* hcp Pb [P63/mmc, No. 194], (0001) surface plane, thickness t = 14.9 Å: SCAN calculated band gap 0.00 eV; vs lab value: bulk Pb (Fm-3m): band gap = 0 eV (a metal, no gap)
* vacancy-ordered double perovskite Cs2PtBr6 [Fm-3m, No. 225], (110) surface plane, thickness t = 7.5 Å: PBE0@PBE calculated band gap 3.47 eV; vs lab value: bulk Cs2PtBr6 (Fm-3m): optical gap = 1.88 eV (powder)
* rhombohedral InBP2 [R3m, No. 160]: RPBE (remark: doubtful: the gap is so narrow that the bands may be crossed or inverted) calculated smallest direct gap 0.211 eV
* rhombohedral Sr2OS [R-3m, No. 166], (11-20) surface plane, thickness t = 5.9 Å: DFT-PBEsol (remark: doubtful: it includes the strain energy of another functional's geometry) surface energy 0.89 J/m²
* trigonal Cd2HgZnTe4 [P3m1, No. 156], Sb at the Te position (SbTe) (next to 3 Hg and 1 Zn), on 1 of 16 sublattice sites: DFT-r2SCAN lattice constant a 4.532 Å, lattice constant c 15.07 Å, mean distance from the doped site to its 4 nearest neighbours 2.695 Å, change in volume per atom -0.414 %
* trigonal Ca2NH [P-3m1, No. 164], (10-10) surface plane, thickness t = 12.0 Å: vdW-DF-C09 ionization energy 1.39 eV
* NbHfSe2Te2 [P2/m]: rev-vdW-DF2 density of states within about 0.2 eV of the Fermi level 0.558 states/eV per atom
* hcp Pd, (10-10) surface plane, thickness t = 14.4 Å: DFT-PBE work function 5.20 eV; vs lab value: Pd (fcc (A1), Fm-3m): work function = 4.99 eV
* ferroelectric orthorhombic HfO2: DFT-PBEsol density 10.57 g/cm³, mean distance to the nearest neighbour 2.059 Å, lattice constant a 5.229 Å, lattice constant b 5.017 Å, lattice constant c 5.042 Å, mean distance from Hf to its 7 nearest neighbours 2.142 Å; vs lab value: HfO2 (tetragonal, P42/nmc): density = 10010 kg/m³
* monoclinic BiSbSeTe2 [Pm, No. 6], two-dimensional crystal, 2-layer: HSE06@PBE (remark: doubtful) ionization energy 4.87 eV
* trigonal Nb2Se3Te [P3m1, No. 156], Sb at the Se position (SbSe) (site 1 of 3), 16.7% Sb doping, +1% biaxial strain in the (0001) plane: DFT-r2SCAN density of states within about 0.4 eV of the Fermi level 0.753 states/eV per atom
* rhombohedral ScInGa2O6 [R3, No. 146]: DFT-PBE calculated widest gap near the Fermi level 2.555 eV, calculated gap between filled and empty levels 2.555 eV
* tetragonal NbSiAs [P4/nmm, No. 129], (100) surface plane, thickness t = 10.4 Å: DFT-PBEsol work function 4.52 eV
* cubic LiPd7 [Fm-3m, No. 225], neutral vacancy on the Pd sublattice (VPd) (next to 12 Pd), Pd-rich case, periodic cell with 32 atoms: PET-OMAD-S (machine-learned potential) formation energy 1.81 eV
* orthorhombic ZnSiN2, (100) surface plane, thickness t = 7.9 Å: HSE06@PBE calculated band gap 3.46 eV
* tetragonal WSi2 [I4/mmm], (110) surface, 11.4 Å film: DFT (LDA) (remark: doubtful: it includes the strain energy of another functional's geometry) surface energy 2.61 J/m²
* monoclinic AgCuAl2 [P2/m, No. 10], neutral vacancy on the Cu sublattice (VCu), 32 atoms per supercell: DFT-PBE density of states within about 0.4 eV of the Fermi level 0.355 states/eV per atom
* tetragonal KRbLa2Sn4O12 [I4/mmm, No. 139]: SevenNet-0 (machine-learned potential) highest zone-centre vibration of the computed cell 718.9 cm⁻¹
* Sn2GeSSe5, Sb at the Sn position (SbSn) (next to 2 S and 4 Se) in a sheet, on 1 of 6 sublattice sites: DFT-HSE06 (remark: doubtful) calculated widest gap near the Fermi level 0.567 eV, net spin moment of the cell 1 μB
* hexagonal TaN [P-62m, No. 189]: r²SCAN+SOC density of states within about 0.2 eV of the Fermi level 0.087 states/eV per atom
* CuPt-ordered InGaSb2: DFT-PBEsol (remark: doubtful) density of states within about 0.2 eV of the Fermi level 0.039 states/eV per atom
* hafnon (HfSiO4): DFT-PBE calculated band gap 5.31 eV; vs lab value: HfSiO4 (amorphous): band gap = 6.0 eV
* monoclinic Ir4NiPd3Ge3Si5 [Pm, No. 6]: PET-OMat-S (machine-learned potential) formation energy -0.52 eV per atom
* tetragonal Zn2SiGeAs4 [I-4, No. 82], neutral Si-on-Ge antisite (SiGe), 40-atom cell, chemical potentials of the pure elements: r²SCAN+D3(BJ) formation energy -0.21 eV
* trigonal InGa3Se4 [P3m1, No. 156], Bi at the Se position (BiSe) (site 3 of 4), on 1 of 16 sublattice sites: PBE+rVV10L (remark: doubtful: the moment doesn't fit the electron count, so bands are partly filled on this k-mesh) net spin moment of the cell 0.780 μB, largest spin moment on one atom 0.141 μB
* wurtzite MgO [P63mc], (10-10) surface, 5.7 Å film: DFT-HSE06 electron affinity 2.27 eV; vs lab value: MgO (Fm-3m): electron affinity = 1 eV
* TaNbN2 [Pmm2], C substituting for N (next to 4 Nb and 2 Ta), 6.25% C: DFT-PBE (remark: doubtful) density of states within about 0.4 eV of the Fermi level 0.169 states/eV per atom
* TiCl3, two-dimensional crystal: DFT-PBE lattice constant a 6.078 Å, height between the outermost atoms 2.819 Å
* monoclinic NiPtAs4 [P21/c, No. 14], Ge at the As position (GeAs) (next to 1 As, 2 Ni and 1 Pt), on 1 of 16 sublattice sites: DFT-PBEsol lattice constant a 5.847 Å, lattice constant b 5.854 Å, lattice constant c 5.858 Å, mean distance from the doped site to its 4 nearest neighbours 2.456 Å, change in volume per atom 0.048 %
* rhombohedral RuNiGe4 [R-3m, No. 166], (11-20) surface plane, thickness t = 8.1 Å: DFT-PBEsol work function 4.62 eV
* half-Heusler ScPtSb, Ni at the Pt position (NiPt), on 1 of 8 sublattice sites: MACE-MPA-0 (machine-learned potential) substitution energy 1.01 eV
* ferroelectric LiTaO3 [R3c]: DFT-PBEsol (remark: doubtful) hole mass (harmonic mean over directions) 1.871 m_e